GAM run on O2Sn [C2/m, No. 12] finished: V/N = 13.5 A^3/atom [expt.: O2Sn (P42/mnm): volume 11.91 Å³/atom (diffraction)]
PET-OMAD-S+D3(BJ) (machine-learned potential) run on Cu4GeMg2SSe7Si [Pm, No. 6] finished: arithmetic mean of the Voigt and Reuss shear moduli = 21.05 GPa, Young's modulus (Voigt–Reuss–Hill average) = 57.44 GPa, highest zone-center phonon frequency of the computed cell = 470.7 cm^-1, ΔH_mix relative to Cu4Mg2SiGeS8 (Amm2) and Cu4Mg2SiGeSe8 (Amm2) = -0.747 meV/atom, Poisson's ratio (Voigt–Reuss–Hill average) = 0.364, isotropic aggregate V_P = 4.459 km s⁻¹
PBEsol run on UCo2Ge2 [Cmmm], Sb substituting for Ge (site 1 of 2), 1 in 12 finished: N(E) within ~0.4 eV of E_F = 1.647 states/eV per atom, spin polarization ratio near the Fermi energy = 3.41 %, total spin magnetic moment of the cell = 6.974 μ_B, highest spin magnetic moment among all atomic sites = 1.723 μ_B
HSE06 run on HfS2Te2Zr, Sc substitutional on Hf in a sheet, 1 of 6 replaced finished: computed HOMO-LUMO energy gap ΔE_HL = 0.000 eV